Computed values

Q: What does PBE+U give for Gd3ReO7 (space group Cmcm)?
A: The lattice constant a is 10.75 Å, the lattice constant b is 7.520 Å and the lattice constant c is 7.521 Å.
As measured, Gd3ReO7 (Cmcm) has a = 10.593, b = 7.396, c = 7.453 Å (diffraction, on the paper's own axes).

Q: What does PET-OMat-S (machine-learned potential) give for ordered Hg0.5Zn0.5S (space group #160) ((0001) in-plane biaxial strain of +3%)?
A: The lowest optical phonon at the zone centre (negative if imaginary) is 41.25 cm⁻¹.

Task: estimate the PBE+U result for Cs2Ti3MnO9 (space group C2/m).
Answer: lattice constant a 22.12 Å, lattice constant b 3.827 Å, lattice constant c 12.52 Å and β of the conventional cell 113.7 °

Task: estimate the r²SCAN result for Mg3Sb2P4 (space group P-43m).
Answer: formation energy -0.2 eV per atom

Task: estimate the PET-OMat-S+D3(BJ) (machine-learned potential) result for beta-indium monoselenide.
Answer: shear modulus (Hill average) 14.25 GPa, Young's modulus (Hill average) 36.51 GPa, elastic constant C11 61.25 GPa, elastic constant C12 22.18 GPa, elastic constant C13 13.05 GPa and elastic constant C33 39.53 GPa

Task: estimate the PET-OMat-S (machine-learned potential) result for A7 antimony (at p = 4.5 GPa).
Answer: volume 29 Å³ per atom
As measured, Sb (R-3m) at ambient pressure has a volume of 30.21 Å³/atom (299 K, diffraction).

Q: What does PBEsol give for InBP2 (space group P3m1)?
A: The volume is 18 Å³ per atom.

Task: estimate the PBEsol result for NaAs (space group #123).
Answer: bulk modulus 46 GPa

Q: What does PBE give for AuCu3-type ScIn3 (space group Pm-3m) (-3.6% uniaxial strain along [111], other dimensions held)?
A: The density of states within about 0.2 eV of the Fermi level is 0.481 states/eV per atom.

Task: estimate the PBE result for Sn2AuCu3Ag2 (space group #6).
Answer: volume 17 Å³ per atom

Task: estimate the PET-OMAD-S (machine-learned potential) result for InScN2 (space group C2/m).
Answer: lowest optical phonon at the zone centre (negative if imaginary) 126.3 cm⁻¹

Task: estimate the MACE-MPA-0 (machine-learned potential) result for YK2Te2F (space group #65).
Answer: volume 33 Å³ per atom